Calculated properties

We ran PBE+U on orthorhombic BaMn2As2O10 (Fddd) and found that its volume is 13.4 Å³/atom. We ran PBE on orthorhombic HfNbO4 (Pmn2_1) and found that its energy of formation is -2.93 eV/atom. We ran r2SCAN on a sheet of Nb3WS4Se4 and found that its density of states within about 0.2 eV of the Fermi level is 0.540 states/eV per atom. We ran PBE on monoclinic Ag2PdSn (Pm) (-2% biaxial strain in the (001) plane) and found that its density of states within about 0.2 eV of the Fermi level is 0.376 states/eV per atom, its energy relative to the unstrained cell is 5.236 meV/atom and its mean in-plane stress, positive in tension is -2.261 GPa. We ran r2SCAN on κ-Fe3AlC (Pm-3m) (remark: doubtful) and found that its volume is 10.9 Å³/atom. We ran optB86b-vdW on rhombohedral Li9P2N (R-3m) (-3% biaxial strain in the (10-10) plane) and found that its calculated smallest direct gap is 1.650 eV. When rhombohedral Li2CdZnP2 (R3m) (-3% uniaxial strain along [1-100]) is calculated with PBE, the volume is 17.2 Å³/atom. When hexagonal DyFeCo4 (P-6m2) is calculated with PBEsol, the energy of formation is -0.10 eV/atom. We ran PBEsol on orthorhombic RuW2NbO8 (Cmmm) (+3% uniaxial strain along [001]) and found that its longest distance from O to its first shell of neighbours is 2.086 Å and its mean transverse strain is -0.926 %. When hexagonal NaCu2 (P6/mmm) is calculated with r2SCAN, the density is 5.563 g/cm³, the mean distance to the nearest neighbour is 2.562 Å, the lattice constant a is 4.493 Å, the lattice constant c is 2.562 Å and the mean distance from the Na site to its 12 nearest neighbours is 2.838 Å. When rhombohedral TaMnMoP3 (R3) is calculated with SevenNet-0 (machine-learned potential), the volume is 13.8 Å³/atom. When orthorhombic Ca2In2O5 (Ima2) is calculated with MACE-MPA-0+D3(BJ) (machine-learned potential), the lowest optical phonon at the zone centre (negative if imaginary) is 41.60 cm⁻¹. We ran PBE+D3+SOC on tetragonal BaHg2As2 (I4/mmm) and found that its calculated band gap is 0.00 eV. We ran optB88-vdW on ScGaO3 (P63/mmc) (remark: doubtful: it includes the strain energy of another functional's geometry) and found that its energy relative to the C2/m structure is -62.79 meV/atom. In the lab, PbF2 (phase not stated) at ambient pressure shows a band gap of 5.8 eV (300 K). We ran GLLB-SC on PbF2 (P42/mnm) (at 2.5 GPa) and found that its calculated band gap is 6.10 eV. When tetragonal TiNbAl6 (P4/mmm) is calculated with r2SCAN, the calculated band gap is 0.00 eV. Experimentally, GeO2 (rutile, P42/mnm) has a band gap of 4.68 eV. When β-quartz GeO2 (P6222) is calculated with HSE06@PBE, the calculated smallest direct gap is 4.923 eV. In the lab, ZnS (F-43m) shows a bulk modulus of 77.1 GPa. When ZnS (P42/mnm) is calculated with PET-OMat-S (machine-learned potential), the bulk modulus is 64 GPa. When monoclinic ZrTiSiGe (Pm) (-1.6% uniaxial strain along [010]) is calculated with PBE, the calculated band gap is 0.00 eV. When CdBiO2Cl (Cmcm) is calculated with PBEsol, the density is 7.246 g/cm³, the mean distance to the nearest neighbour is 2.432 Å, the lattice constant a is 5.635 Å, the lattice constant b is 11.53 Å, the lattice constant c is 5.487 Å and the mean distance from the Cd site to its 4 nearest neighbours is 2.234 Å. We ran r²SCAN+rVV10 on tetragonal MnS (I-4m2) (-2% biaxial strain in the (001) plane) and found that its net moment is 0.00 μB/atom. We ran PET-OMat-S (machine-learned potential) on WTiO4 (Cmmm) (remark: doubtful: it relaxed to a cell whose proportions differ from the given one's by over 8%) and found that its lowest optical phonon at the zone centre (negative if imaginary) is -244.1 cm⁻¹. When orthorhombic IrPt2 (Immm) (+2% biaxial strain in the (001) plane) is calculated with PBE (remark: doubtful: the average over energy may be far from the value at the Fermi level itself, and can even change the other way), the density of states within about 0.2 eV of the Fermi level is 1.747 states/eV per atom. When V4GeS8 (F-43m) is calculated with PW91, the net moment is 0.31 μB/atom. When Pd3P2S8 (P-3m1) (-1.5% biaxial strain in the (0001) plane) is calculated with PBE0@PBE, the calculated smallest direct gap is 3.436 eV. When trigonal SrHfI2 (P-3m1) is calculated with SevenNet-l3i5 (machine-learned potential), the shear modulus (Hill average) is 25.22 GPa, the Young's modulus (Hill average) is 63.93 GPa, the elastic constant C11 is 78.64 GPa, the elastic constant C12 is 34.37 GPa, the elastic constant C13 is 27.86 GPa and the elastic constant C33 is 75.41 GPa. We ran r2SCAN on trigonal TiNb2MoN4 (P3m1) (+1% biaxial strain in the (11-20) plane, other dimensions held) and found that its mean distance to the nearest neighbour is 2.190 Å, its shortest distance from Ti to its first shell of neighbours is 2.167 Å and its longest distance from Ti to its first shell of neighbours is 2.195 Å. When a sheet of ordered WS1.5Se0.5 (+1% uniaxial strain along a shortest lattice vector) is calculated with r2SCAN (remark: doubtful), the ionization energy is 5.53 eV. We ran PBE on tau-MnAl and found that its density of states within about 0.2 eV of the Fermi level is 0.540 states/eV per atom, its mean Fermi velocity is 4.629 10⁵ m/s, its spin polarisation near the Fermi level is -39.57 %, its shear modulus (Hill average) is 83.28 GPa, its Young's modulus (Hill average) is 206.2 GPa and its elastic constant C11 is 286.1 GPa. We ran PBEsol on monoclinic ordered W0.5Mo0.5Si2 (P2) (+1.5% uniaxial strain along [100]) and found that its volume is 13.4 Å³/atom. When monoclinic ScInAlN3 (Cm) is calculated with PET-MAD-S 1.6+D3(BJ) (machine-learned potential), the volume is 10.7 Å³/atom. We ran PET-OMAD-S (machine-learned potential) on orthorhombic Ru2IrAg (Pmm2) (+0.5% biaxial strain in the (001) plane) and found that its energy relative to the unstrained cell is 0.938 meV/atom and its mean in-plane stress, positive in tension is 2.083 GPa.